Simulation summary

Crystal & Space group & Case & experiment & Theory & Calculated direct band gap [eV] \\
\hline
MgGa2TiO6 & R3 & on the lattice of MgAl2TiO6 & - & DD-PBE0 & 6.085 \\
monoclinic AlCa₂SbO₆ & C2/m & - & - & HSE06 & 5.136 \\
AgAu2TeSe3I & Cm & +3% uniaxial strain along [001] & - & RS-DDH & 1.478 \\
Mg4Zn3O7 & I4/mmm & -1.5% biaxial strain in the (001) plane & - & LDA & 2.943 \\
SnSi7 & Pmm2 & - & - & GW (G0W0@HSE06) & 1.101 \\
tetragonal ordered Mg₀.₅Zn₀.₅O & P4/mmm & +1% uniaxial strain along [110] & Mg0.5Zn0.5O (alloy, P63mc): band gap = 4.5 eV (film) & LDA & 3.100 \\
tetragonal scheelite bismuth vanadate & I4₁/a & +2% uniaxial strain along [001], other dimensions held & - & RS-DDH & 3.528 \\
orthorhombic AlInPAs & Pmm2 & +1.5% uniaxial strain along [001], other dimensions held & - & evGW0@r2SCAN & 1.672 \\